[rev-vdW-DF2] MgCdPb2O4 (P4mm): calculated energy gap = 0.96 eV
[PBEsol] PbSb2Te4 (I-4m2), under 3 GPa: volume = 31.3 Å^3/atom
[PBEsol] BaSrHf2O6 (Pmm2), [001] axis strained uniaxially by +2.4%: calculated smallest valence-to-conduction band gap at the same k-point = 3.465 eV
[PBE] InGa3As2Sb2 (Cmm2): volume = 28.3 Å^3/atom
[PBE] Ti3V3Al2C4 (P3m1): crystal density = 4.679 g cm⁻³, average nearest-neighbor distance ⟨dNN⟩ = 2.171 Å, unit cell dimension a = 2.997 Å, cell length c = 18.18 Å, ⟨d⟩ from the V site to its 3 NNs = 2.017 Å
[EAM (force field)] CoNi2Fe2 (R3m): volume = 11.2 Å^3/atom
[PBE+U] Sr3LaCr2O8 (Amm2): E_f = -2.98 eV per atom
[PBEsol] thortveitite (Sc2Si2O7), (001) biaxial strain, ε = +2%: volume = 11.7 Å^3/atom [measured: unstrained Sc2Si2O7 (C2/m): volume 11.47 Å³/atom (diffraction)]
[PBE] zinc-blende GaAs (F-43m) (remark: without LO-TO splitting): highest phonon wavenumber at q = 0 (without LO–TO splitting) = 252 cm^-1 [measured: highest zone-centre phonon 268.2 cm⁻¹ (far-infrared ellipsometry)]
[PBE] Li2SrSnS4 (I-42m), [100] axis strained uniaxially by +1.2% (remark: doubtful): me* = 0.48 m_0
[PET-OMat-S+D3(BJ) (machine-learned potential)] tetragonal BaTiO3, (110) biaxial strain, ε = +1.6%: energy relative to the unstrained structure = 5.142 meV per atom, average in-plane stress (tensile positive) = 3.801 GPa
[r²SCAN] NbW2Ge3Si3 (I4mm), (100) biaxial strain, ε = -1%: volume = 14.4 Å^3/atom
[GW (G0W0@PBE)] Ga4Te2SeS (P3m1), (0001) biaxial strain, ε = -1.2%: calculated energy gap = 0.91 eV
[PBEsol] YAlSe3 (R-3c) (remark: doubtful): average high-frequency dielectric constant = 10.63, zero-frequency electronic refractive index (directional average) = 3.261
[PBEsol] Mg4SeTe3 (P-4m2), (100) biaxial strain, ε = +1.5%: calculated smallest valence-to-conduction band gap at the same k-point = 1.935 eV
[PET-OMat-S (machine-learned potential)] α-WSi2, (100) biaxial strain, ε = -1.5%: energy relative to the unstrained structure = 8.930 meV per atom, average in-plane stress (tensile positive) = -7.171 GPa
[PBE] Ba4PbSn5O15 (P4/mmm), (001) biaxial strain, ε = +2%: strain perpendicular to the (001) plane = -1.158 %
[LDA] PdNi3Si4 (R3): calculated energy gap = 0.00 eV
[GFN1-xTB (tight binding)] NbWS4, ultrathin sheet, +3% in-plane biaxial strain: lowest ω_opt(Γ) (< 0 if imaginary) = 99.33 cm^-1
[GW (G0W0@PBE)] Ba2H3NO6 (P-62m): calculated smallest valence-to-conduction band gap at the same k-point = 6.062 eV
[MACE-MPA-0 (machine-learned potential)] SnSi3Ge4 (Cm), ordered, space group Cm, 46% unlike pairs: volume = 23.4 Å^3/atom
[Stillinger-Weber (force field)] HgZn5Te6 (Pm): Hill-averaged shear modulus GH = 19.76 GPa, Young's modulus (Voigt–Reuss–Hill average) = 52.60 GPa, Poisson's ratio (Voigt–Reuss–Hill average) = 0.331, vL (polycrystal) = 3.575 km s⁻¹, shear sound speed (polycrystalline) = 1.796 km s⁻¹, Debye temperature from elastic constants = 194.7 K
[PET-MAD-S 1.6 (machine-learned potential)] Mg2Cd2SeTe3 (Amm2) (remark: without LO-TO splitting): highest phonon wavenumber at q = 0 (without LO–TO splitting) = 278 cm^-1
[HSE06@PBE] GeP, ultrathin sheet, +1.2% in-plane biaxial strain: calculated smallest valence-to-conduction band gap at the same k-point = 2.444 eV
[PBEsol] NiAgIn (P3m1), [1-100] axis strained uniaxially by +1%: strain averaged over the two transverse directions = -0.455 %
[PBE] Fe2O3 (R-3c), -3% uniaxial strain along [0001]: strain averaged over the two transverse directions = 1.119 %
[r²SCAN] TaNb3As2P2 (Pmm2), [001] axis strained uniaxially by -1.2%: unit cell dimension a = 3.384 Å, lattice constant b = 3.423 Å, cell length c = 11.47 Å, crystal density = 8.395 g cm⁻³, average nearest-neighbor distance ⟨dNN⟩ = 2.554 Å, shortest Ta–neighbor distance in the first coordination shell = 2.518 Å
[r²SCAN] ZrWMo4N6 (P3m1), [1-100] axis strained uniaxially by -1.5%: average DOS within approximately ±0.4 eV of the Fermi level = 0.407 states/eV per atom, energy relative to the unstrained structure = 3.551 meV per atom, tension-positive uniaxial stress = -7.103 GPa
[PBE] PtCoB2 (I-4m2): E_f = -0.09 eV per atom
[PBEsol] GeSi2O6 (C2), [001] axis strained uniaxially by +2.4%: calculated smallest valence-to-conduction band gap at the same k-point = 4.813 eV
[MACE-MPA-0 (machine-learned potential)] YSc4BN6 (P4mm): lowest ω_opt(Γ) (< 0 if imaginary) = -541.3 cm^-1
[vdW-DF2] InGaAl2N4 (Cm): E_f = -0.97 eV per atom